DFT results

AM05 predicts that YCuOS in P4/nmm (at 5 GPa) has a wavenumber of the lowest-lying optical phonon at the Brillouin zone centre (negative if imaginary) of 75.85 cm⁻¹.
DFT (PBEsol) predicts that AlB2-type zirconium diboride in P6/mmm has a V/N of 10 Å³/atom. Measurements on it find a volume of 10.18 Å³/atom (diffraction).
HSE06 hybrid DFT predicts that YLuAl2 in P4/mmm has a density of electronic states g(E) within roughly 0.4 eV on either side of the Fermi level of 0.346 states/eV per atom, a maximum phonon frequency at Γ (simulation cell) of 293.5 cm⁻¹ and an excess enthalpy over a mechanical mixture of Pm-3m YAl and Pm-3m LuAl of 3.846 meV per atom.
MS2 predicts that KLaF4 (potassium lanthanum fluoride) in P4/mmm (remark: doubtful: it includes the strain energy of another functional's geometry) has an E_f of -3.6 eV atom⁻¹.
HSE06+BSE predicts that Y2ZnGeO6 in R-3 has a refractive index at λ = 589 nm from the Bethe–Salpeter equation of 2.137.
r2SCAN meta-GGA gives BaCdBO3F in P-6 an E_f of -2.7 eV atom⁻¹.
OFR2 gives RbMoTeO6 in P312 (+1% [0001] uniaxial strain, lateral dimensions fixed) a density of electronic states g(E) within roughly 0.2 eV on either side of the Fermi level of 0.197 states/eV per atom.
r2SCAN+SOC gives HfZrRuZn in I4/mmm an E_f of -0.5 eV atom⁻¹.
rVV10 predicts that ZrHfS3Te in P3m1 has an E_f of -1.5 eV atom⁻¹.
r2SCAN meta-GGA gives CuPt3Cd8 in Pm-3m a theoretical density of 10.07 g/cm³, an avg. NN distance rNN of 2.722 angstrom, a unit-cell edge length a of 6.343 angstrom, an average bond length from Pt to its 8 closest atoms of 2.760 angstrom and an average bond length from Cu to its 8 closest atoms of 2.709 angstrom.
r2SCAN meta-GGA gives MgPb2SnSe4 in C2/m a wavenumber of the lowest-lying optical phonon at the Brillouin zone centre (negative if imaginary) of 45.91 cm⁻¹.
HSE06 hybrid DFT gives Zn2As2O7 (zinc pyroarsenate) in C2/m (under 15 GPa) a wavenumber of the lowest-lying optical phonon at the Brillouin zone centre (negative if imaginary) of -116.0 cm⁻¹.
HSE06 hybrid DFT gives YTaO4 (yttrium tantalate) in I41/amd (with the lattice vectors of YVO4) a theoretical band-gap energy of 6.4 eV. In the lab, unstrained YTaO4 (phase not stated) shows an optical gap of 5.2 eV (luminescence excitation spectrum).
SCAN gives GaAl4P5 in I-4m2 a reciprocal of the direction-averaged inverse hole effective mass of 0.336 m_e.
PET-OMAD-S (machine-learned potential) gives Hf2WSn3 in R-3m a V/N of 21 Å³/atom.
HSE06 hybrid DFT predicts that MgSe (magnesium selenide) in Cm has a theoretical band-gap energy of 3.6 eV. Experimentally, MgSe (zinc blende, F-43m) has a band gap of 4.05 eV (300 K).
HSE12s predicts that akimotoite (MgSiO3) in R-3 has a theoretical direct gap Eg,dir of 8.809 eV. Experiment gives MgSiO3 (enstatite, Pbca) a band gap of 8.8 eV (300 K, normal-incidence specular reflectance).
HSE06 hybrid DFT gives YGaH6 in R-3m ((0001) in-plane biaxial strain of -1%) a density of electronic states g(E) within roughly 0.2 eV on either side of the Fermi level of 0.051 states/eV per atom, an energy difference ΔE with respect to the unstrained lattice of 0.954 meV per atom and a ⟨σ∥⟩ (tension positive) of -1.813 GPa.
DFT (PBEsol) predicts that Sr2BiSbO6 in R-3 has a transverse wave speed cT in a polycrystalline solid of 2.478 km s⁻¹ and a Debye temperature from elastic constants of 338.5 K.
r2SCAN+D3(BJ)+SOC predicts that 1T-hafnium diselenide ((0001) in-plane biaxial strain of -3.6%, no out-of-plane cell relaxation) (remark: doubtful: the gap is so narrow that the bands may be crossed or inverted) has a theoretical direct gap Eg,dir of 1.244 eV. As measured, unstrained HfSe2 (1T, P-3m1) has a smallest direct gap of 2.02 eV (reflectivity).
HSE06 hybrid DFT predicts that Rb4H2O2BrCl in Pm has a theoretical direct gap Eg,dir of 5.069 eV.
PET-OMat-S (machine-learned potential) predicts that VTi2SiC4 in P3m1 has an elastic stiffness c44 of 59.69 GPa, a ν_VRH of 0.337, a polycrystalline longitudinal sound velocity of 8.258 km s⁻¹, a transverse wave speed cT in a polycrystalline solid of 4.100 km s⁻¹ and a Debye temperature from elastic constants of 596.4 K.
MACE-MPA-0 (machine-learned potential) gives RuNiAl2 in Cmmm an incompressibility of 185 GPa.
r2SCAN meta-GGA predicts that AgSc4AlSe8 in P-42m has a reciprocal of the direction-averaged inverse hole effective mass of 1.182 m_e.
HSE06 hybrid DFT gives BaLaAu2Sn2 in P-3m1 a theoretical band-gap energy of 0.0 eV.
r2SCAN+rVV10 predicts that AlSnSbTe4 in R3m has a theoretical density of 6.073 g/cm³, an avg. NN distance rNN of 2.942 angstrom, a unit-cell edge length a of 4.212 angstrom, a length of lattice vector c of 41.53 angstrom and a mean Al-site bond distance (CN = 6) of 2.880 angstrom.
PET-MAD-S 1.6 (machine-learned potential) predicts that Zr2Sn in I4/mcm has a wavenumber of the lowest-lying optical phonon at the Brillouin zone centre (negative if imaginary) of 48.67 cm⁻¹.
PET-OMAD-S (machine-learned potential) gives RuPdZn2 in P4/mmm an elastic stiffness c44 of 108.4 GPa, a ν_VRH of 0.342, a polycrystalline longitudinal sound velocity of 4.983 km s⁻¹, a transverse wave speed cT in a polycrystalline solid of 2.445 km s⁻¹ and a Debye temperature from elastic constants of 344.5 K.
HSE06 hybrid DFT gives InGa2AlP4 in I-42m a wavenumber of the lowest-lying optical phonon at the Brillouin zone centre (negative if imaginary) of 95.34 cm⁻¹.
r2SCAN meta-GGA predicts that Cu3AsSe4 in I-42m (+3% shear strain between [110] and [001]) (remark: without LO-TO splitting) has a highest-frequency Γ mode without LO–TO splitting of 229 cm⁻¹.
PET-OMAD-S (machine-learned potential) predicts that MgAg2Se4 in I41/a has an incompressibility of 51 GPa.
r2SCAN+D3(BJ)-ATM gives Ti4Pt4In2BiSb in I-4 a V/N of 20 Å³/atom.